Simulation summary

At the PBE+D3(BJ) level, β-GaS (P63/mmc) (-1.5% biaxial strain in the (0001) plane) shows a unit-cell parameter a of 3.537 angstrom, a c lattice constant of 15.56 angstrom, a density ρ of 4.011 g/cm^3, an average nearest-neighbor distance ⟨d_NN⟩ of 2.326 angstrom, a d_min(S–first shell) of 2.326 angstrom and a largest S–ligand distance in the first coordination shell of 2.326 angstrom. In experiments on unstrained GaS (2H hexagonal (beta), P63/mmc), a = 3.587, c = 15.504 Å (X-ray diffraction). In experiments on unstrained GaS (P63/mmc), the density is 3.86 g/cm³ (298 K).
According to r2SCAN meta-GGA, rubidium-intercalated graphite (RbC8) (-1.5% uniaxial strain along [010]) has a strain energy E_s of 5.690 meV per atom and an axial stress under uniaxial loading (tensile positive) of -9.251 GPa.
According to DFT (PBE), Pb2MgSe2Te (Immm) has an E_form of -0.66 eV/atom.
According to DFT-LDA, CrCo2CuO4 (C2/m) (+0.5% biaxial strain in the (001) plane) has a calculated VBM–CBM gap of 0.00 eV.
According to DFT-LDA, WN (P6_3mc) has a density of states within about 0.2 eV of the Fermi energy of 0.654 states/eV per atom and an average v_F of 4.095 10⁵ m/s.
At the DFT (PBE) level, Er3Mn4Co5Pb6 (Cmmm) shows a volume of 20.5 Å^3/atom.
At the PET-OMat-S (machine-learned potential) level, ZnHf (Pm-3m) shows a modulus of rigidity (Hill average) of 42.03 GPa, an E_VRH of 112.3 GPa, an elastic constant C11 of 137.8 GPa, an elastic constant C12 of 102.7 GPa, an elastic constant C44 of 74.44 GPa and a Voigt-Reuss-Hill Poisson ratio ν_VRH of 0.336.
According to r2SCAN meta-GGA, HfZr3O8 (P-4m2) (+2.4% uniaxial strain along [110]) has a strain energy E_s of 8.439 meV per atom and an axial stress under uniaxial loading (tensile positive) of 10.33 GPa.
According to DFT (PBEsol), an atomically thin sheet of Sn5CdO6 (remark: doubtful) has a VBM depth below vacuum of 4.85 eV.
According to DFT (PBEsol), PbCa3 (Pm-3m) (-0.8% uniaxial strain along [001]) (remark: doubtful) has a density of states within about 0.2 eV of the Fermi energy of 0.281 states/eV per atom.
At the DFT (PBE) level, rock-salt AlN shows a Voigt-Reuss-Hill Poisson ratio ν_VRH of 0.155, a polycrystalline longitudinal sound velocity of 11.63 km/s, a S-wave velocity of the polycrystalline material of 7.430 km/s and a θ_D from elastic constants of 1191 K. Experimentally, AlN (P63mc) has a Poisson's ratio of 0.25 (ceramic, hot-pressed) and a longitudinal speed of sound of 10.92 km/s (single crystal, average of measured single-crystal elastic constants). Experimentally, AlN (wurtzite, P63mc) has a transverse speed of sound of 6333 m/s and a Debye temperature of 950 K (0 K, calorimetric).
At the DFT (PBEsol) level, a sheet of Hf2ZrTi2S10 (-0.5% uniaxial strain in its plane, at right angles to a shortest lattice vector) shows a conduction band minimum below the vacuum level of 5.56 eV.
At the vdW-DF2 level, rutile (TiO2) (-3% biaxial strain in the (110) plane) shows a volume of 10.6 Å^3/atom. In the lab, unstrained TiO2 (P42/mnm) shows a volume of 10.41 Å³/atom (diffraction).
At the DFT (PBEsol) level, maricite MnNaPO4 (remark: not the ground state; doubtful) shows a hole effective mass m_h* harmonically averaged over directions of 4.364 m0.
At the r2SCAN meta-GGA level, Ni shows a θ_D from elastic constants of 511.9 K. When Ni (Fm-3m) is measured, the Debye temperature is 450 K (low-temperature value).
At the PET-MAD-S 1.6 (machine-learned potential) level, Li2Ga2Se3S (Cm) (-1% biaxial strain in the (001) plane) shows a volume of 22.1 Å^3/atom.
According to RPBE, NbTiO4 (I-4m2) (+3.6% biaxial strain in the (001) plane) has a net magnetization of 0.10 μB/atom.
According to DFT (PBEsol), Pt4MgLi (P-6) (+2.4% biaxial strain in the (0001) plane) has a unit-cell parameter a of 4.854 angstrom, a c lattice constant of 4.447 angstrom, a density ρ of 14.85 g/cm^3, an average nearest-neighbor distance ⟨d_NN⟩ of 2.744 angstrom, a d_min(Mg–first shell) of 2.760 angstrom and a largest Mg–ligand distance in the first coordination shell of 2.802 angstrom.
According to DFT-LDA, Co7Ti4Ge6 (Im-3m) (remark: doubtful: it includes the strain energy of another functional's geometry) has an E_form of -0.63 eV/atom.
According to MACE-MPA-0 (machine-learned potential), an atomically thin sheet of GeS (-3% biaxial strain in its plane) (remark: without LO-TO splitting) has a maximum zone-center phonon frequency (no LO-TO splitting) of 300 cm-1.
At the DFT (PBEsol) level, FeNa2O3 (Cmc2_1) (-0.5% biaxial strain in the (001) plane) shows a volume of 13.9 Å^3/atom.
According to MACE-MPA-0 (machine-learned potential), MoFe (Pm-3m) has a modulus of rigidity (Hill average) of 35.21 GPa, an E_VRH of 99.63 GPa, an elastic constant C11 of 201.9 GPa, an elastic constant C12 of 191.8 GPa, an elastic constant C44 of 94.33 GPa and a Voigt-Reuss-Hill Poisson ratio ν_VRH of 0.415.
At the GLLB-SC level, GaAlBN3 (P3m1) shows a hole effective mass m_h* harmonically averaged over directions of 0.825 m0.
According to DFT (PBEsol), ScYBN3 (Imm2) has an E_form of -0.94 eV/atom.
According to r2SCAN meta-GGA, Cs2TaNbO6 (P4/mmm) has an E_form of -2.55 eV/atom.
At the PW91 level, AlB3P4 (P-43m) (+3% uniaxial strain along [111]) shows a hole effective mass m_h* harmonically averaged over directions of 0.310 m0.
According to HSE06 hybrid DFT, RbK3SeTe4 (Imm2) (-1.5% biaxial strain in the (001) plane, other dimensions held) has a calculated E_g (direct) of 1.167 eV.
According to RPBE, Ca2ZrTiO6 (P4mm) has a calculated VBM–CBM gap of 2.36 eV.
At the DFT (PBE) level, SnMn3N (Pm-3m) (on the lattice of Mn3GaN) shows a net magnetization of 0.47 μB/atom. When unstrained SnMn3N (perovskite, Pm-3m) is measured, the saturation moment per atom is 0.396 μB (ferromagnetic, per Mn atom).
At the DFT (PBEsol) level, HfTiO4 (P21) (-0.5% uniaxial strain along [100]) (remark: doubtful) shows a conduction-band effective mass of 2.06 m0.
According to PBE+D3(BJ), HgLiP (F-43m) (+1% biaxial strain in the (111) plane) has a calculated VBM–CBM gap of 0.00 eV.
According to SevenNet-0 (machine-learned potential), chalcopyrite GaCuSe2 (+1.6% biaxial strain in the (001) plane) has a volume of 22.8 Å^3/atom. When unstrained GaCuSe2 (I-42d) is measured, the volume is 21.76 Å³/atom (293 K, diffraction).